DFT results

Calculations on orthorhombic Sr2PtAgSn2 (Pmc21, #26) with r2SCAN+rVV10 yield an elongation of the equilibrium shape of 1.17, a flatness of the equilibrium shape of 1.071, a share of the equilibrium shape on its main form of face of 45 %, a mean surface energy of the equilibrium shape of 0.85 J/m², a formation energy of a 5 nm particle of -0.553 eV per atom and a sphericity of the equilibrium shape of 0.92.
With r2SCAN meta-GGA, we obtain for the (111) facet of tetragonal BeAl2GeN4 (I-42m, #121) (remark: may be polar) a surface energy of 2.96 J/m².
Calculations on BiScO3 (R3c) with r2SCAN meta-GGA yield a shear modulus of 42 GPa and a Young's modulus of 109 GPa.
Calculations on the (102) facet of orthorhombic FeCoB2 (Pmc21, #26) with r2SCAN meta-GGA yield an adsorption energy of whole H2O in r2SCAN of -0.63 eV.
With r2SCAN meta-GGA, we obtain for CdIn4As4Se (Cm) a magnetic moment of 0.00 μB per atom.
With r2SCAN meta-GGA, we obtain for the (121) facet of orthorhombic ZrCoCu (Imma, #74) a work function of 3.96 eV.
Calculations on tetragonal VNi6Ge (P4/mmm, #123) with r2SCAN meta-GGA yield a bulk modulus of 221 GPa.
With r2SCAN meta-GGA, we obtain for the (110) facet of monoclinic ordered Cs0.5K0.5ClO4 (P21/m, #11) a surface energy of 0.16 J/m².
With r2SCAN meta-GGA, we obtain for Bi at infinite dilution in monoclinic HfTiC (C2/m, #12) a heat of solution of Bi of 3.76 eV, a heat of solution of Bi at saturation of 4.51 eV and a change of volume by one atom of Bi of 8.2 Å³.
In experiments on RuGa (Pm-3m), the volume is 13.64 Å³/atom (diffraction). With r2SCAN+rVV10, we obtain for CsCl-type RuGa a volume of 13.4 Å³ per atom.
Calculations on orthorhombic Ba2ThS4 (Pbam, #55) with HSE06 hybrid DFT yield a theoretical band gap of 3.42 eV.
Calculations on Rb16K7CuRh8Cl48 (Cm) with DFT (PBEsol) yield a shear modulus of 6 GPa and a Young's modulus of 15 GPa.
Calculations on cubic NaBaRhH6 (F-43m, #216) with HSE06 hybrid DFT yield a theoretical band gap of 4.37 eV.
With r2SCAN+rVV10, we obtain for the (10-12) facet of trigonal Li2ReBr6 (P-31m, #162) a surface energy of 0.18 J/m².
Calculations on the neutral oxygen vacancy in orthorhombic K3Ni2O4 (Cmcm, #63) with r2SCAN+U yield a change of the net moment by a vacancy of 2 μB.
With the study of adsorption in HSE06+D4 (starting from r2SCAN+rVV10's structures), we obtain for the (001) facet of monoclinic BiScS3 (P21/m, #11) an adsorption energy of O by HSE06+D4 of 2.24 eV.